In$_2$Al$_4$N$_5$As (P3m1, #156) by rev-vdW-DF2 => volume 14 Å³ per atom
Co$_2$GaAl (P4/mmm, #123), ε$_{biax}$ = +2% in the (110) plane by RPBE => density of states within about 0.2 eV of the Fermi level 0.577 states/eV per atom, mean Fermi velocity 2.446 10⁵ m/s, energy relative to the unstrained cell 9.437 meV/atom, mean in-plane stress, positive in tension 5.941 GPa
MgZnO$_2$ (Cm, #8) by rigid-ion Morse (force field) => volume 12 Å³ per atom
Fe2AsBr (P-6m2, No. 187) by PBEsol => lattice constant a 3.604 Å, lattice constant c 5.835 Å, density 6.744 g/cm³, mean distance to the nearest neighbour 2.403 Å
Ge$_3$SiO$_8$ (R$\bar{3}$, #148), ε$_{biax}$ = -2% in the (10$\bar{1}$0) plane by HSE06@PBE => computed band gap 3.9 eV
tolbachite (CuCl2) (C2/m) by vdW-DF2 (remark: doubtful) => volume 24 Å³ per atom; vs expt.: volume = 21.92 Å³/atom (diffraction)
BaFe$_2$P$_2$O$_8$ (P$\bar{1}$, #2), +1.6% axial strain in the [010] direction by PBE => magnetic moment 0.6 μB per atom
Al$_3$P$_2$As (P3m1, #156), -1.5% axial strain in the [0001] direction by LDA => volume 21 Å³ per atom
Ta6CN2 (P312) by BLYP => computed band gap 0.0 eV
Sn$_3$SiO$_8$ (Pmmm, #47), (010) plane strained biaxially by +2%, remaining dimensions unchanged by r2SCAN+rVV10 => electron effective mass 0.19 electron masses
NbW3Mo2 (Amm2), +2.25% uniaxial strain along [010], other dimensions held by WC (remark: doubtful: the k-mesh, or the interpolation on it, may be too coarse) => density of states within about 0.2 eV of the Fermi level 0.456 states/eV per atom
NbZrMo$_2$Si$_8$ (Amm2, #38) by PW91 => computed band gap 0.0 eV
CdPbH4 (P4/mmm), 6 GPa by PET-OMAD-S (machine-learned potential) => volume 11 Å³ per atom
CaFe$_4$Sb$_{12}$ (Im$\bar{3}$, #204), with the lattice vectors of SrFe$_4$Sb$_{12}$ by RPBE => magnetic moment 0.1 μB per atom
MnFeAs (P$\bar{6}$2m, #189), ε$_{biax}$ = +1.5% in the (10$\bar{1}$0) plane by PBE => magnetic moment 1.5 μB per atom
In2GaAlSb4 (P-4m2), +3% uniaxial strain along [001] by r²SCAN => mean transverse strain -0.951 %
Ti$_2$N$_2$O (Cmc2$_1$, #36), ε$_{biax}$ = +0.75% in the (010) plane by AM05 (remark: doubtful) => hole mass (harmonic mean over directions) 1.825 m_e
ZrSi$_7$C$_8$ (P3m1, #156) by PBE => electron effective mass 0.95 electron masses
Hg$_5$SSe$_3$Te (Imm2, #44) by PET-OMat-S (machine-learned potential) => shear modulus (Hill average) 14.15 GPa, Young's modulus (Hill average) 37.97 GPa, Poisson's ratio (Hill average) 0.342, longitudinal speed of sound in a polycrystal 2.811 km/s, transverse speed of sound in a polycrystal 1.378 km/s, elastic Debye temperature 146.4 K
HfSSe (P3m1, #156), ε$_{biax}$ = +1.5% in the (0001) plane by LDA (remark: without LO-TO splitting) => highest zone-center phonon 294 cm⁻¹
Mo$_3$Fe$_3$Sn$_2$ (R$\bar{3}$m, #166) by PBEsol => density 9.842 g/cm³, mean distance to the nearest neighbour 2.589 Å, lattice constant a 4.364 Å, lattice constant c 21.26 Å, mean distance from the Sn site to its 14 nearest neighbours 2.855 Å
HfSiO4 (I41md), at 15 GPa by BLYP => electron effective mass 1.44 electron masses
RbNaSe (F$\bar{4}$3m, #216) by r²SCAN => static dielectric constant 8
Ga3Al4P2As5 (Cm), -3% biaxial strain in the (010) plane, other dimensions held by PBEsol => computed band gap 1.0 eV